First-principles data

With GW (G0W0@r²SCAN), we obtain for ordered AgAu₂Ga₁.₅Al₁.₅O₆ [C2/m] (start: r²SCAN) a calculated band gap of 2.14 eV.

Calculations on calciotantite (CaTa₄O₁₁) with DFT-r2SCAN yield a calculated band gap of 4.09 eV. In experiments on it, the band gap is 4.5 eV (optical transmission).

Calculations on perovskite calcium manganite [Pnma] with DFT-HSE06 yield a calculated band gap of 2.64 eV. In experiments on it, the band gap is 1.55 eV (onset of optical conductivity).

With SCAN, we obtain for MgZn₂Be₂Te₅ [I4̄m2] a calculated band gap of 1.86 eV.

Calculations on Hf₃Au₄Sn₄ [I4̄2m] with DFT-HSE06 yield a calculated band gap of 0.56 eV.

With DFT-r2SCAN, we obtain for Pt₄Cu₂ZnAl [Cmmm] a calculated band gap of 0.00 eV.

Calculations on RbSiF₅ [P3̄m1] with DFT-HSE06 yield a calculated band gap of 8.00 eV.

With DFT-HSE06, we obtain for 2H-YCuO₂ a calculated band gap of 3.97 eV. In experiments on YCuO2 (phase not stated), the optical gap is 3.5 eV.

Calculations on In₂SeS₂ [R3m] with DFT-HSE06 yield a calculated band gap of 1.27 eV.

With DFT-r2SCAN, we obtain for CeHf₆O₉N₃ [P1] a calculated band gap of 0.84 eV.

With DFT-r2SCAN, we obtain for gallium arsenide (GaAs) [Pnnm] a calculated band gap of 0.97 eV. When GaAs (F-43m) is measured, the band gap is 1.43 eV (bulk).

Calculations on copper(II) selenide (CuSe) [P3̄m1] with DFT-r2SCAN yield a calculated band gap of 0.00 eV.

With DFT-HSE06, we obtain for LiZnCl₃ [R3̄] a calculated band gap of 5.84 eV.

Calculations on TlIn₁₈Sb₅S₃₆ [Pm] with HSEsol yield a calculated band gap of 1.14 eV.

With r²SCAN+rVV10, we obtain for AgAlI₃Br [Pnma] a calculated band gap of 3.21 eV.

Calculations on LiSbO3 [Pnna] with DFT-HSE06 yield a calculated band gap of 4.35 eV.